Calculated properties

compound & space group & system & experiment & method & volume per atom [A^3/atom] \\
\hline
3R graphite (C) & - & -1.2% biaxial strain in the (0001) plane & unstrained C (R-3m): volume = 8.74 Å³/atom (diffraction) & vdW-DF3-opt2 & 8 \\
In2Ga2As2PSb & #35 & - & - & PET-OMat-S (machine-learned potential) & 27 \\
TiNbP2 & P-3m1 & - & - & HISS & 15 \\
HfNbSi & #46 & - & - & BEEF-vdW & 17 \\
In4AlAs2Sb3 & #8 & - & - & r2SCAN & 31 \\
BaRaSr4S6 & C2/m & - & - & PET-MAD-S 1.6 (machine-learned potential) & 30 \\
MoNi6Zn & #123 & - & - & HSE06 & 11 \\
ZrSnS4 & #156 & 1 + 1 superlattice & - & PET-OMat-S+D3(BJ) (machine-learned potential) & 22 \\
NiTeO & #129 & - & - & OFR2 & 18 \\
ZrNbSb & #139 & - & - & TM & 21 \\
Sr2PtO4 & #65 & - & - & r2SCAN+D3(BJ) & 17 \\
MgZn2F6 & #162 & at 4 GPa & - & vdW-DF-cx & 11 \\
CoPt2Al4 & #166 & -1.2% biaxial strain in the (0001) plane & - & MACE-MPA-0 (machine-learned potential) & 15 \\
Co2PtNiAlSi & I212121 & -1% biaxial strain in the (100) plane & - & PBEsol & 13 \\
T2-MgAl2C2 & P-3m1 & - & volume = 11.49 Å³/atom (298 K, diffraction) & PBEsol & 11 \\
TaTiZnGa & #119 & - & - & PET-MAD-S 1.6 (machine-learned potential) & 16 \\
Mg3ZnIn2 & #123 & - & - & r2SCAN+SOC & 21 \\
CuNb5 & #65 & - & - & r2SCAN & 17 \\
BaSrCa2Cu & P4/mmm & - & - & r2SCAN & 42 \\
SiGe3 & #63 & - & - & PET-MAD-S 1.6 (machine-learned potential) & 22 \\
Zr6C & #162 & - & - & PET-MAD-S 1.6 (machine-learned potential) & 21 \\
SrCaNBr & #166 & - & - & PET-MAD-S 1.6+D3(BJ) (machine-learned potential) & 22 \\
Al3CuNi2 & #74 & - & - & PBEsol & 14 \\
Cs2AgTlCl2F4 & #139 & - & - & SevenNet-l3i5+D3(BJ) (machine-learned potential) & 24 \\
In2Ga2PAs3 & #156 & - & - & vdW-DF2 & 29 \\
In4Al2NSb5 & #6 & - & - & HSE06 & 29 \\
LuScB2O6 & R-3 & -1% uniaxial strain along [0001] & - & r2SCAN & 11 \\
YTeH & P63/mmc & - & - & r2SCAN & 20 \\
Cd3STe2 & #36 & - & - & PET-OMAD-S (machine-learned potential) & 31 \\
SrAu2Ge2 & #139 & - & volume = 21.05 Å³/atom (diffraction) & MACE-MPA-0 (machine-learned potential) & 23 \\
SrAgPtSi2 & #119 & - & - & SevenNet-l3i5 (machine-learned potential) & 19 \\
LaLuCN2O2 & #156 & - & - & SevenNet-l3i5 (machine-learned potential) & 15 \\